Calculated properties

Formula; Space group; System; Functional; Remark; Result; lab value
AlNbP2Cl2; P2/m; -; DFT-PBE; doubtful; density of states within about 0.2 eV of the Fermi energy 0.584 states/eV per atom; -
TaInS2; P6_3/mmc; -; DFT-PBEsol; -; density of states within about 0.2 eV of the Fermi energy 0.346 states/eV per atom; -
MoReSe4; P-6m2; pressure: 2 GPa; SCAN; -; density of states within about 0.2 eV of the Fermi energy 0.455 states/eV per atom; -
ZrSi4CGe4; Imm2; -; DFT-PBE; -; density of states within about 0.2 eV of the Fermi energy 0.307 states/eV per atom; -
CuAl3; R-3m; -; DFT-PBE; -; "density of states within about 0.2 eV of the Fermi energy 0.412 states/eV per atom; Fermi-surface average of vF 9.195 10⁵ m/s"; -
CaIn2; P6_3/mmc; (10-10) plane strained biaxially by +0.5%; DFT-PBE; -; density of states within about 0.2 eV of the Fermi energy 0.167 states/eV per atom; -
NiRu; P4/mmm; -; DFT-PBE; -; "density of states within about 0.2 eV of the Fermi energy 1.390 states/eV per atom; Fermi-surface average of vF 3.714 10⁵ m/s"; -
ordered PtSi0.25Ge0.75; Pm; -; DFT-r2SCAN; -; density of states within about 0.2 eV of the Fermi energy 0.234 states/eV per atom; -
Zr4C3N; Pm-3m; -; DFT (LDA); -; density of states within about 0.2 eV of the Fermi energy 0.199 states/eV per atom; -
L10 CoPt; -; -; DFT-PBE; -; "density of states within about 0.2 eV of the Fermi energy 1.069 states/eV per atom; Fermi-surface average of vF 4.012 10⁵ m/s; spin polarisation near the Fermi level -61.89 %; highest spin magnetic moment among all atomic sites 1.889 μ_B"; ordered moment 1.7 μB (for Co, on a powder)
Cs2PtAuO6; Fm-3m; -; TPSS; -; density of states within about 0.2 eV of the Fermi energy 1.228 states/eV per atom; -
ordered Hf0.25Zr0.25Ti0.5Si; Pmm2; -; DFT-r2SCAN; -; density of states within about 0.2 eV of the Fermi energy 0.414 states/eV per atom; -
ordered Al0.75In0.25P; Pm-3m; -; DFT-PBEsol; -; density of states within about 0.2 eV of the Fermi energy 0.447 states/eV per atom; -
CoNiSi4; P4/mmm; (001) plane strained biaxially by -3.6%, remaining dimensions unchanged; DFT-PBE; -; "density of states within about 0.2 eV of the Fermi energy 0.166 states/eV per atom; E_strain 43.81 meV per atom; average in-plane stress (tensile positive) -16.27 GPa"; -
LuNbTe2; P-3m1; -; DFT-PBE; -; "density of states within about 0.2 eV of the Fermi energy 0.461 states/eV per atom; Fermi-surface average of vF 3.046 10⁵ m/s"; -
TiMoCS; P-6m2; -; DFT-r2SCAN; -; density of states within about 0.2 eV of the Fermi energy 0.435 states/eV per atom; -
Au5PdSn2; Pmm2; -; DFT (LDA); -; density of states within about 0.2 eV of the Fermi energy 0.291 states/eV per atom; -
CoCu2Al3; P4/mmm; -; DFT-PBE; -; "density of states within about 0.2 eV of the Fermi energy 0.319 states/eV per atom; spin polarisation near the Fermi level -15.09 %; highest spin magnetic moment among all atomic sites 0.501 μ_B"; -
MoP; I4_1md; -; DFT-PBE; -; "density of states within about 0.2 eV of the Fermi energy 0.626 states/eV per atom; Fermi-surface average of vF 3.856 10⁵ m/s"; -
Pd; Fm-3m; -; revTPSS; -; "density of states within about 0.2 eV of the Fermi energy 2.080 states/eV per atom; Fermi-surface average of vF 2.949 10⁵ m/s"; -
WMoIrPt; Pmm2; -2% uniaxial strain along [001]; DFT-PBE; -; "density of states within about 0.2 eV of the Fermi energy 0.530 states/eV per atom; Fermi-surface average of vF 5.095 10⁵ m/s; axial stress under uniaxial loading (tensile positive) -10.10 GPa"; -
L10 FeNi; -; (001) plane strained biaxially by +2%, remaining dimensions unchanged; DFT-PBEsol; -; "density of states within about 0.2 eV of the Fermi energy 0.651 states/eV per atom; Fermi-surface average of vF 4.534 10⁵ m/s; spin polarisation near the Fermi level -47.10 %; highest spin magnetic moment among all atomic sites 2.633 μ_B; average in-plane stress (tensile positive) 8.461 GPa"; unstrained Fe0.5Ni0.5 (alloy, Fm-3m): ordered moment 2.54 μB (single crystal, for Fe, 300 K, disordered, neutron scattering)
B2 NiAl; -; -; AM05; -; "density of states within about 0.2 eV of the Fermi energy 0.411 states/eV per atom; G_VRH 82.08 GPa; Young's modulus (Voigt–Reuss–Hill average) 212.6 GPa; C11 226.6 GPa; C12 146.1 GPa; C44 131.8 GPa"; shear modulus 76 GPa, Young's modulus 184 GPa (293 K), C11 211.5 GPa (B2), C12 143.2 GPa (B2), C44 112.1 GPa (single crystal)
GaAl; R-3m; -1% biaxial strain in the (0001) plane; LDA+SOC; -; "density of states within about 0.2 eV of the Fermi energy 0.406 states/eV per atom; Fermi-surface average of vF 13.77 10⁵ m/s"; -